With HISS, we obtain for KAsF4 [C2] a calculated smallest direct gap of 7.187 eV. Calculations on Ag2 Mg1 S1 Se3 Sn1 [Cm] with r2SCAN meta-GGA yield a calculated smallest direct gap of 0.558 eV. With DFT (PBEsol), we obtain for Ga2SeTe2 [Imm2] (+1% biaxial strain in the (001) plane) a calculated smallest direct gap of 0.942 eV. When unstrained Ga2SeTe2 (defect zincblende with ordered vacancy planes, F-43m) is measured, the band gap is 1.22 eV (optical transmission and reflectance). Calculations on Cd5SSe3Te [R3m] (+2.4% uniaxial strain along [11-20], other dimensions held) with PBE0+SOC yield a calculated smallest direct gap of 1.108 eV, an E<sub>strain</sub> of 3.922 meV per atom and a σ<sub>uniaxial</sub> (tensile > 0) of 1.758 GPa. With DD-PBE0, we obtain for Br2 Nb1 Se2 [P-1] a calculated smallest direct gap of 2.089 eV. Calculations on KPdO6Br [P312] with r2SCAN meta-GGA yield a calculated smallest direct gap of 1.837 eV. With HSE12s, we obtain for Br1 I1 Pb1 [R-3m] (biaxially strained by +2% in the (0001) plane) a calculated smallest direct gap of 2.992 eV. Calculations on Au1 K1 Se2 [P4/mbm] with M08-SO yield a calculated smallest direct gap of 4.022 eV.